Simulation summary

## CeU2O7 (Cm)
r²SCAN+U results
formation energy from the elements: -3.4 eV per atom

## wurtzite BeTe
hybrid DFT (HSE06) results
formation energy from the elements: -0.5 eV per atom

## Li2Ni5O7 (C2/m, no. 12)
DFT (r2SCAN) results
maximum atomic magnetic moment μ_max: 1.57 μB
μ_0M_s: 0.00 T
magnitude of the spin polarisation P at the Fermi energy: 0.0 %
ferromagnetic stabilization energy relative to the lowest competing magnetic order: -33 meV per magnetic atom

## Co13InLa6 (I4/mcm, no. 140)
DFT (r2SCAN) results
atomic volume: 19 A^3/atom

## CrZn2 (P6/mmm, no. 191)
DFT-PBE results
magnetic moment per atom: 0.0 μ_B/atom

## AgF3Ni (Cmmm, no. 65), start: HSE06
spin-polarised G₀W₀@HSE06 results
E(lowest unoccupied d) − E_CBM (G₀W₀/HSE06): 2.32 eV

## As2CoO6Ti (I-42d, no. 122)
r²SCAN+U results
formation energy from the elements: -1.9 eV per atom

## BrClMn (Pmn2_1, no. 31)
r²SCAN+U+rVV10 results
atomic volume: 24 A^3/atom

## CCr2Si2Y (P4/mmm, no. 123)
DFT (r2SCAN) results
maximum atomic magnetic moment μ_max: 1.35 μB
μ_0M_s: 0.00 T
magnitude of the spin polarisation P at the Fermi energy: 0.0 %
ferromagnetic stabilization energy relative to the lowest competing magnetic order: -18 meV per magnetic atom

## Cl3PS (R3m, no. 160)
r²SCAN+D4 results
computed smallest direct band-gap energy E_g,dir: 3.75 eV

## FeKMgTe3 (Cmcm, no. 63)
DFT (r2SCAN) results
formation energy from the elements: -0.7 eV per atom

## Ca4Co4O9 (P2/m)
r²SCAN+U results
formation energy from the elements: -2.1 eV per atom

## Rb2CrCl4 (Cmce)
r²SCAN+U results
crystallographic density D_x: 2.92 g/cc
formation energy ΔE_cp relative to the most competing phases: -21 meV/atom
experiment: Rb2CrCl4 (phase not stated): density 2.91 g/cm³

## Cu2Gd2In (P4/mbm, no. 127)
DFT (r2SCAN) results
formation energy from the elements: -0.4 eV per atom

## Al8Mn4Sc (I4/mmm, no. 139)
DFT (r2SCAN) results
crystallographic density D_x: 3.95 g/cc
cohesive energy E_c: 3.78 eV per atom
DOS at E_F: 0.363 per eV per atom

## Cl5H3NSb (Cm, no. 8)
optB86b-vdW results
formation energy from the elements: -0.6 eV per atom

## LiMn4CrO6 (C2), double counting: following, kelvin: 600
PBEsol+DMFT at 600 K results
magnetic-ion contribution to the states at the poorer edge of the DMFT gap (0 if there is no gap or a wide band sets it): 42 %
mean persistent Mn moment (DMFT): 4.8 μB

## CLi5Se2 (Immm, no. 71)
DFT (r2SCAN) results
crystallographic density D_x: 2.54 g/cc
formation energy ΔE_cp relative to the most competing phases: 34 meV/atom
cohesive energy E_c: 3.63 eV per atom

## FeLa2Sb4 (P-42_1m, no. 113)
DFT (r2SCAN) results
crystallographic density D_x: 6.80 g/cc
cohesive energy E_c: 4.08 eV per atom
DOS at E_F: 0.425 per eV per atom

## CoGe2Mn (Pmn2_1, no. 31)
DFT-PBE results
atomic volume: 14 A^3/atom

## CuPd2Cl6 (P21/c)
r²SCAN+rVV10 results
atomic volume: 22 A^3/atom

## EuNa4Se6Si2 (C2, no. 5)
DFT-PBE results
formation energy from the elements: -1.1 eV per atom

## B3BeFO5 (Pc, no. 7), start: r²SCAN
GW (G₀W₀@r²SCAN) results
computed band gap: 11.4 eV

## InKTe2 (I4/mcm, no. 140)
DFT (r2SCAN) results
atomic volume: 35 A^3/atom
experiment: volume 33.53 Å³/atom (diffraction)